Simulation summary

Experimentally, Fe2P2O7 (P21/c) has a volume of 10.37 Å³/atom (296 K, diffraction). Within GGA-PBEsol, iron(II) pyrophosphate (#12) is found to have an atomic volume of 10.9 Å³/atom. Within r2SCAN meta-GGA, MgLaAuGe2 (#119) is found to have an atomic volume of 21.2 Å³/atom. InAl3P3Sb (#25) (+3% biaxial strain in the (001) plane) was studied in DFT-LDA, where its atomic volume equals 23.6 Å³/atom. Within PET-OMat-S+D3(BJ) (machine-learned potential), Cu2Sc2STe3 (C2) (+0.5% biaxial strain in the (100) plane) is found to have an atomic volume of 22.3 Å³/atom. Within DFT-LDA, ScTiAg (P4/nmm) is found to have an atomic volume of 17.8 Å³/atom. When NbAs (I41md) is measured, the volume is 17.39 Å³/atom (diffraction). Within SOGGA11, NbAs (I41md) is found to have an atomic volume of 17.8 Å³/atom. MnGa (#221) was studied in HSE06 hybrid DFT, where its atomic volume equals 16.3 Å³/atom. Within TM, MgAg2SiSe4 (I-42m) (-1.5% uniaxial strain along [001]) is found to have an atomic volume of 24.7 Å³/atom. In experiments on Al2Se3 (Cc), the volume is 24.63 Å³/atom (diffraction). aluminium selenide (#156) was studied in PET-MAD-S 1.6+D3(BJ) (machine-learned potential), where its atomic volume equals 22.8 Å³/atom. Zr3MoW2Si3 (#38) was studied in r²SCAN+D3(BJ), where its atomic volume equals 16.5 Å³/atom. Within rev-vdW-DF2, SnTaS3Se (P3m1) is found to have an atomic volume of 22.1 Å³/atom. Within PET-OMat-S (machine-learned potential), TiIrRhAl (#119) is found to have an atomic volume of 14.4 Å³/atom. kiddcreekite Cu6SnWS8 was studied in PET-MAD-S 1.6 (machine-learned potential), where its atomic volume equals 19.7 Å³/atom. HfTi2Al4 (#139) was studied in MS0, where its atomic volume equals 17.0 Å³/atom. Within r2SCAN meta-GGA, In4PBi3 (P-43m) is found to have an atomic volume of 35.0 Å³/atom. TiGeO4 (#119) (+1% biaxial strain in the (001) plane) was studied in PET-OMAD-S (machine-learned potential), where its atomic volume equals 11.1 Å³/atom.